[DFT (r2SCAN)] RbK₂HoV₂O₈ [P-3m1]: atomic volume = 16.5 Å³/atom
[DFT (r2SCAN)] ScPd₁₂In₃ [P4/mmm]: atomic volume = 15.9 Å³/atom
[r2SCAN+U] Mn₇Fe(PO₄)₁₂ [P1]: atomic volume = 11.4 Å³/atom
[DFT (r2SCAN)] CaPtZn₄ [F-43m]: atomic volume = 15.5 Å³/atom
[r2SCAN+rVV10] BaPtSb [I4₁md]: atomic volume = 28.7 Å³/atom
[DFT (r2SCAN)] Hf₂OsH₂ [I4/mmm]: atomic volume = 12.2 Å³/atom
[DFT (r2SCAN)] CaPd₇Ge₂ [I4/mmm]: atomic volume = 16.7 Å³/atom
[DFT (r2SCAN)] PuCoC₂ [Amm2]: atomic volume = 12.3 Å³/atom
[DFT (r2SCAN)] Ho3Co2Ge4 [C2/m]: atomic volume = 18.4 Å³/atom
[DFT (r2SCAN)] Au14InSn [P4/mmm]: atomic volume = 18.1 Å³/atom
[DFT (r2SCAN)] Pd₂PoO₄ [I4₁/a]: atomic volume = 12.2 Å³/atom
[DFT (r2SCAN)] CsCl-type TbMg: atomic volume = 27.5 Å³/atom [experiment: volume 27.35 Å³/atom (diffraction)]
[r2SCAN+rVV10] Tl2GeCl4 [I4/mmm]: atomic volume = 29.5 Å³/atom
[DFT (r2SCAN)] Sc₃FePd₁₂ [P4/mmm]: atomic volume = 15.4 Å³/atom
[r2SCAN+rVV10] GaSiAsS [P3m1]: atomic volume = 22.4 Å³/atom
[DFT (r2SCAN)] Mg₅Zn₃In₃ [P1]: atomic volume = 20.7 Å³/atom